G0W0+BSE predicts that sinoite (Si2N2O) has a refractive index at 589 nm including excitonic effects of 1.851. Measurements on it find a refractive index of 1.855 (sinoite, at 589 nm, greatest principal value).
HSE06+BSE predicts that wurtsalt ZnZrN2 has a refractive index at 589 nm including excitonic effects of 3.030.
HSE06+BSE gives perovskite-type RbTaO3 a refractive index at 589 nm including excitonic effects of 2.436.
HSE06+BSE predicts that 2H-AlP (under an applied pressure of 0.5 GPa) has a refractive index at 589 nm including excitonic effects of 3.114. In experiments on AlP (sphalerite, F-43m) at ambient pressure, the refractive index is 3.1 (298 K, far infrared, below TO phonon (static)).
G0W0+BSE gives GaAlB2N4 (Pm, No. 6) a refractive index at 589 nm including excitonic effects of 2.204.
HSE06+BSE predicts that ordered Mg0.75Zn0.25O (Pmmm, No. 47) (-1% uniaxial deformation along [010]) has a refractive index at 589 nm including excitonic effects of 1.910.
G0W0+BSE gives ordered Ga0.25Al0.75N (P-4m2, No. 115) (-1% (100) biaxial strain) a refractive index at 589 nm including excitonic effects of 2.228.
HSE06+BSE predicts that BaGa2O4 (P6_322, No. 182) has a refractive index at 589 nm including excitonic effects of 1.868.
HSE06+BSE gives ordered Sn0.5Ge0.5O2 (I4_1md, No. 109) a refractive index at 589 nm including excitonic effects of 2.015.
HSE06+BSE gives RbKBr2 (Fm-3m) a refractive index at 589 nm including excitonic effects of 1.871.
HSE06+BSE gives Ba2HFI2 (P-4m2, No. 115) (+0.8% uniaxial deformation along [110]) a refractive index at 589 nm including excitonic effects of 2.254.
G0W0+BSE gives rock-salt RbH (Fm-3m) a refractive index at 589 nm including excitonic effects of 1.753.
HSE06+BSE gives K2LaYO4 (P2/m, No. 10) (applied [010]–[001] shear of +1.12%) a refractive index at 589 nm including excitonic effects of 1.993.
HSE06+BSE predicts that Sb2ScAlO6 (R3m, No. 160) has a refractive index at 589 nm including excitonic effects of 2.344.
HSE06+BSE gives LiAuAl2S4 (I-4, No. 82) a refractive index at 589 nm including excitonic effects of 2.528.
HSE06+BSE gives Sr2GeO4 (P2_1/m, No. 11) (under an applied pressure of 4 GPa) a refractive index at 589 nm including excitonic effects of 1.896.
HSE06+BSE predicts that B1 GaN (+1% uniaxial deformation along [001]) has a refractive index at 589 nm including excitonic effects of 2.835. Measurements on unstrained GaN (wurtzite, P63mc) find a refractive index of 2.5 (298 K, near band gap energy).
HSE06+BSE predicts that ordered Sc0.5Al0.5N (P3m1, No. 156) has a refractive index at 589 nm including excitonic effects of 2.497.
G0W0+BSE gives anatase TiO2 (I41/amd) a refractive index at 589 nm including excitonic effects of 2.457. When it is measured, the refractive index is 2.56 (anatase, single crystal, at 589 nm, natural mineral).
HSE06+BSE predicts that Zn2ScAl3O8 (R-3m, No. 166) (in the unit cell of Zn2ScGa3O8) has a refractive index at 589 nm including excitonic effects of 1.915.
HSE06+BSE gives NbSbP2O10 (P4mm, No. 99) (-1.6% (001) biaxial strain) a refractive index at 589 nm including excitonic effects of 1.931.
HSE06+BSE predicts that HfGe3O8 (C2/m, No. 12) has a refractive index at 589 nm including excitonic effects of 2.041.
HSE06+BSE gives Mg2GeO4 (Fd-3m, No. 227) (+2.4% uniaxial deformation along [001]) a refractive index at 589 nm including excitonic effects of 1.850. When unstrained Mg2GeO4 (Fd-3m) is measured, the refractive index is 1.769 (powder, at 589 nm, grain immersion in white light).
G0W0+BSE gives Be2AsN3 (Cmc2_1, No. 36) a refractive index at 589 nm including excitonic effects of 2.208.
HSE06+BSE gives 2H-AgAlO2 a refractive index at 589 nm including excitonic effects of 2.468.
HSE06+BSE gives MgAl2O4 spinel (-4.5% strain along [111], no Poisson relaxation) a refractive index at 589 nm including excitonic effects of 1.763. Experimentally, unstrained MgAl2O4 (spinel, Fd-3m) has a refractive index of 1.71 (at 589 nm, natural gem).
G0W0+BSE gives SrZnSi2N4 (I-4, No. 82) a refractive index at 589 nm including excitonic effects of 2.318.
HSE06+BSE gives Mg2BN2I (C2/c) a refractive index at 589 nm including excitonic effects of 2.276.
HSE06+BSE gives ScInAl2N4 (Cm, No. 8) a refractive index at 589 nm including excitonic effects of 2.641.
HSE06+BSE gives ZnSiO3 ilmenite (under an applied pressure of 10 GPa) a refractive index at 589 nm including excitonic effects of 1.894. In experiments on ZnSiO3 (amorphous) at ambient pressure, the refractive index is 1.65 (at 589 nm).
HSE06+BSE gives PbBr2 (P3m1, No. 156) a refractive index at 589 nm including excitonic effects of 2.476. When PbBr2 (Pnma) is measured, the refractive index is 2.53 (white light).
G0W0+BSE predicts that MgCdZn2S4 (P-42m, No. 111) has a refractive index at 589 nm including excitonic effects of 2.358.